First-principles data

Mg2Pb5S4Se3 [R3m] by DFT (LDA) => average volume per atom 23.7 Å^3/atom
monoclinic ordered Hg0.25Zn0.5Cd0.25S0.25Se0.75 [Cm], (001)-plane biaxial strain: -1.5% by PET-OMat-S (machine-learned potential) => average volume per atom 25.5 Å^3/atom
rhombohedral V2O3, uniaxial strain ∥ [0001]: +1.6% by SevenNet-0 (machine-learned potential) => average volume per atom 10.8 Å^3/atom [experiment: unstrained V2O3 (R-3c): volume 9.88 Å³/atom (diffraction)]
tetragonal AlGaBaSe4 [P4/nbm], (001)-plane biaxial strain: +0.75% by DFT-PBEsol => average volume per atom 28.5 Å^3/atom